tetragonal AlInP$_2$ (#115), uniaxial ε_[110] = +1%, ε$_⊥$ = 0 by DFT-PBEsol → calculated E$_g$^dir 1.403 eV; vs measured: In0.5Al0.5P (zincblende random alloy, F-43m): smallest direct gap = 2.6 eV (film, low-temperature optical absorption)